According to HSE, Cs2NaYH3F3 (R-3m, No. 166) has a calculated band gap of 4.2 eV.
According to HSE, MgZnGa2Al2Te2Se6 (P-3m1) has a calculated band gap of 1.5 eV.
According to r²SCAN, LiHg2GaS4 (Pmn21) has a calculated band gap of 1.5 eV.
At the HSE level, GeO2 (I4/m, No. 87) shows a calculated band gap of 5.0 eV. Experiment gives GeO2 (rutile, P42/mnm) a band gap of 4.68 eV (10 K, optical absorption).
At the HSE level, TcSi15N32 (R-3) shows a calculated band gap of 2.8 eV.
At the an optimally tuned hybrid with spin-orbit coupling level, BaSrTiO4 (Pnma) shows a calculated band gap of 4.0 eV.
At the r²SCAN0 level, Lu6Sc5SiO17N (Cm, No. 8) shows a calculated band gap of 4.8 eV.
At the r²SCAN level, Sc3Co4Al (I4/mmm, No. 139) shows a calculated band gap of 0.0 eV.
At the HSE level, MgPH (P21/m, No. 11) shows a calculated band gap of 2.7 eV.
At the HSE level, MnGa3O6 (P-1, No. 2) shows a calculated band gap of 3.1 eV.
According to HSE, BaCdTiTe4 (Ama2, No. 40) has a calculated band gap of 2.1 eV.
According to r²SCAN+U, inverse spinel NiAl2O4 (P4122, No. 91) has a calculated band gap of 4.3 eV. Experimentally, NiAl2O4 (spinel, Fd-3m) has an optical gap of 3.34 eV (ceramic, 298 K, direct-transition plot, UV-Vis absorption).
According to HSE, LiSc2Ti2N5 (P-1) has a calculated band gap of 1.0 eV.
According to HSE06+D3, HgSiI2 (Pmma, No. 51) has a calculated band gap of 1.8 eV.
According to r²SCAN, Na2CaOs4P4 (I4/mmm) has a calculated band gap of 0.0 eV.
According to DD-r²SCANH with spin-orbit coupling, HgCd2SeS2 (Cmc21, No. 36) has a calculated band gap of 1.6 eV.
At the HSE level, Tl4Ti3O8 (P-3m1, No. 164) shows a calculated band gap of 2.8 eV.
According to r²SCAN, Zr3C2Sb2 (P-3m1, No. 164) has a calculated band gap of 0.0 eV.
At the r²SCANh level, PbBi3Ge5O14(AsO4) (P1) shows a calculated band gap of 3.8 eV.
At the r²SCAN level, HfOs (Cmcm, No. 63) shows a calculated band gap of 0.0 eV.
According to r²SCAN, Ni7Pt4Te (Immm, No. 71) has a calculated band gap of 0.0 eV.
According to HSE, zinc-blende ZnS (F-43m) has a calculated band gap of 3.4 eV. Experimentally, ZnS (F-43m) has a band gap of 3.54 eV (zincblende, 300 K, direct).
According to HSE, ZrVReO8 (P21, No. 4) has a calculated band gap of 3.1 eV.
According to DD-r²SCANH with spin-orbit coupling, CaLu2ZrSeS5 (P1, No. 1) has a calculated band gap of 3.1 eV.